YPdTl (P-62m): theory against experiment

Volume: calculated: PBEsol 21.57 Å³/atom; r2SCAN 22.15 Å³/atom; PBE 22.65 Å³/atom; PET-MAD-S 1.6 (machine-learned potential) 22.23 Å³/atom | experiment: 21.67 Å³/atom (diffraction)
Lattice constant c: calculated: r2SCAN 3.862 Å | experiment: 3.751 Å (diffraction)
Lattice constant a: calculated: r2SCAN 7.735 Å | experiment: 7.748 Å (Fe2P type)